Computed values

When ZrTiMn4 in F-43m is calculated with BLYP, the theoretical bandgap energy is 0.00 eV. We ran rev-vdW-DF2 on an atomically thin sheet of Sb$_2$SSe$_2$ (bilayer, parallel stacking, Se over S) and found that its theoretical bandgap energy is 0.31 eV. We ran HISS+SOC on ZrSnS$_2$TeSe in Pm (superlattice, 2/2 stacking) and found that its theoretical bandgap energy is 0.00 eV. When Sc$_3$ZnN in Pm$\bar{3}$m is calculated with HISS, the theoretical bandgap energy is 0.00 eV. We ran PBEsol+DMFT on MgCo2In in P4/mmm and found that its theoretical bandgap energy is 0.00 eV. Experiment gives Zr0.5Ti0.5O2 (alloy, Pbcn) a band gap of 3.65 eV (diffuse reflectance at room temperature). We ran RS-DDH on ordered Zr$_{0.5}$Ti$_{0.5}$O$_2$ in I$\bar{4}$m2 (superlattice, 1/1 stacking) and found that its theoretical bandgap energy is 3.96 eV. In the lab, ZrO2 (phase not stated) shows a band gap of 5.8 eV (indirect). We ran DD-r2SCANH on ZrO2 in Pnma and found that its theoretical bandgap energy is 6.67 eV. We ran LDA on CdZn$_5$Se$_3$S$_3$ in R3 (superlattice, 1/1 stacking) and found that its theoretical bandgap energy is 1.00 eV.